First-principles data

GFN1-xTB (tight binding) predicts that rock-salt InN in Fm-3m (-1.5% biaxial strain in the (001) plane) (remark: without LO-TO splitting) has a maximum zone-center phonon frequency (no LO-TO splitting) of 285 cm⁻¹. Experimentally, InN (F-43m) has a highest zone-centre phonon of 457 cm⁻¹ (film, Raman scattering).
DFT (PBEsol) predicts that LuScSi<sub>2</sub>O<sub>7</sub> in C2 has a formation energy of -3.33 eV per atom.
r2SCAN+rVV10 predicts that VCr<sub>2</sub>AlO<sub>6</sub> in R3 ((0001) in-plane biaxial strain of -1%) (remark: not the ground state) has a calculated band gap E<sub>g</sub> of 0.94 eV.
MACE-MPA-0 (machine-learned potential) gives NiAs-type chromium monoantimonide (initial space group P63/mmc) a formation energy of 0.09 eV per atom. In the lab, CrSb (P63/mmc) shows a formation enthalpy of -6 kJ/mol (give or take 0.028, at 298 K, by direct synthesis calorimetry).